Calculated properties

| Compound | Space group | Case | Theory | Remark | Volume [Å³/atom] | experimental value |
|---|---|---|---|---|---|---|
| CrRhF$_{6}$ | P$\bar{3}$1c, No. 163 | - | GGA-PBEsol | - | 11 | - |
| NaAg$_{2}$InCl$_{6}$ | R3, No. 146 | - | optB88-vdW | - | 24 | - |
| ordered CuIn$_{0.5}$Ga$_{0.5}$S$_{2}$ | I$\bar{4}$2m, No. 121 | pressurized to 6 GPa | HSE | - | 19 | - |
| C8H18N2O4 | C2/m | at 1.5 GPa | PET-OMat-S+D3(BJ) (machine-learned potential) | - | 8 | C8H18N2O4 (C2/m) at ambient pressure: volume = 8.38 Å³/atom (298 K, diffraction) |
| CaScPd$_{2}$As$_{2}$ | P$\bar{3}$m1, No. 164 | - | r²SCAN | - | 19 | - |
| Pb3Cd2S5 | R3m | - | r2SCAN+rVV10 | - | 26 | - |
| TaN | P-62m | - | MACE-MPA-0 (machine-learned potential) | - | 11 | volume = 11.34 Å³/atom (diffraction) |
| CoPd3Pt3 | R3m | spins alternating (11-20) planes | GGA-PBEsol | - | 14 | - |
| H$_{5}$AsCl$_{2}$ | Imm2, No. 44 | - | rev-vdW-DF2 | - | 19 | - |
| Cu$_{2}$CoS$_{3}$ | Pmmn, No. 59 | uniaxially strained by +1% along [001] | PET-MAD-S 1.6 (machine-learned potential) | - | 17 | - |
| ordered Ga$_{0.125}$Al$_{0.875}$P$_{0.25}$As$_{0.75}$ | Pm, No. 6 | (100) biaxial strain, ε = -1% | r²SCAN | - | 22 | - |
| WLi$_{6}$ | Fm$\bar{3}$m, No. 225 | - | OFR2 | doubtful: a missing or small moment may come from starting with too little spin, or none | 18 | - |
| CoPd4Ni2Cu | P4mm | -1% biaxial strain in the (001) plane | r²SCAN | - | 13 | - |
| Cr | Fm-3m | - | HSE | - | 11 | volume = 12.46 Å³/atom (diffraction) |
| NiRhAl$_{2}$ | Fm$\bar{3}$m, No. 225 | - | SCAN | - | 12 | - |
| Cs2CrBr6 | Fm-3m | - | GGA-PBEsol | - | 32 | - |
| Cu2ZnGeTe4 | I-42m | +0.5% biaxial strain in the (110) plane | GGA-PBEsol | - | 27 | - |
| In$_{4}$SnSe$_{8}$ | R3m, No. 160 | uniaxially strained by -1.5% along [1$\bar{1}$00] | r²SCAN | - | 27 | - |
| hexaindium heptasulfide (In$_{6}$S$_{7}$) | P2$_{1}$/m, No. 11 | - | r²SCAN | - | 23 | volume = 22.86 Å³/atom (diffraction) |
| C$_{5}$BCl$_{2}$MnO$_{5}$ | Fdd2, No. 43 | pressurized to 1 GPa | optB88-vdW | - | 15 | C5BCl2MnO5 (Fdd2) at ambient pressure: volume = 17.30 Å³/atom (173 K, diffraction) |
| Ga4B3N7 | R3m | - | r²SCAN | - | 9 | - |
| PbGe$_{3}$Te$_{4}$ | R3m, No. 160 | pressurized to 3 GPa | HSE | - | 28 | - |
| Al$_{2}$TeS$_{4}$ | C2/m, No. 12 | - | r2SCAN+D3(BJ) | - | 23 | - |
| Ca4N2HBr | R-3m | - | PBEsol+D3 | - | 17 | - |
| TiIr$_{2}$Ga | Fm$\bar{3}$m, No. 225 | - | r²SCAN | - | 14 | - |
| K$_{2}$HfPoO$_{6}$ | Fm$\bar{3}$m, No. 225 | - | PET-MAD-S 1.6 (machine-learned potential) | - | 14 | - |
| SrCa3Hf4Sb8 | R-3m | at 2 GPa | PET-MAD-S 1.6 (machine-learned potential) | - | 27 | - |
| ordered Sn$_{0.5}$Ge$_{0.5}$Se | P4/mmm, No. 123 | - | SCAN | - | 25 | - |
| tetragonal SrCuO$_{2}$ | - | - | MS-B86bl | - | 14 | - |
| Zn3N2 | P63/mmc | - | PET-OMAD-S (machine-learned potential) | - | 12 | - |
| BaYAgSe3 | Cmcm | -1% biaxial strain in the (001) plane | MACE-MPA-0 (machine-learned potential) | - | 27 | unstrained BaYAgSe3 (Cmcm): volume = 26.36 Å³/atom (diffraction) |
| ordered Zr$_{0.125}$Ti$_{0.875}$S | P$\bar{6}$m2, No. 187 | - | GFN1-xTB (tight binding) | - | 16 | - |